DFT results

## scandium oxyfluoride (Imma, #74)
hybrid DFT (HSE06) results
formation energy: -3.8 eV/atom

## BiSiTe3 (R-3)
r2SCAN+D4 results
formation energy: -0.2 eV/atom

## sodium magnesium antimonide NaMgSb (P4/nmm, #129)
hybrid DFT (HSE06) results
formation energy: -0.6 eV/atom

## LaSb2 (Cmce)
r2SCAN+rVV10 results
formation energy: -1.0 eV/atom
observed: formation enthalpy -276 kJ/mol (300 K, direct-reaction isoperibol calorimetry)

## intermetallic La₂NiIr₃ (R-3m, #166)
DFT (PBE) results
formation energy: -0.6 eV/atom

## lithium silicide Li₇Si₂ (P-3m1, #164)
DFT (r2SCAN) results
formation energy: -0.2 eV/atom

## strontium zinc silicide SrZnSi (P6₃/mmc, #194)
DFT (r2SCAN) results
formation energy: -0.5 eV/atom

## lithium mercury chloride Li₂HgCl₂ (I4/mmm, #139)
r2SCAN+rVV10 results
formation energy: -1.6 eV/atom

## HgZnSe2 (P-4m2)
r2SCAN+rVV10 results
formation energy: -0.5 eV/atom

## Cs3SbO4 (Pnma)
r2SCAN+rVV10 results
formation energy: -1.8 eV/atom

## potassium copper selenide K₃Cu₄Se₄ (C2/m, #12)
DFT (r2SCAN) results
formation energy: -0.8 eV/atom

## intermetallic Na₃Tl₂ (R-3m, #166)
DFT (r2SCAN) results
formation energy: -0.1 eV/atom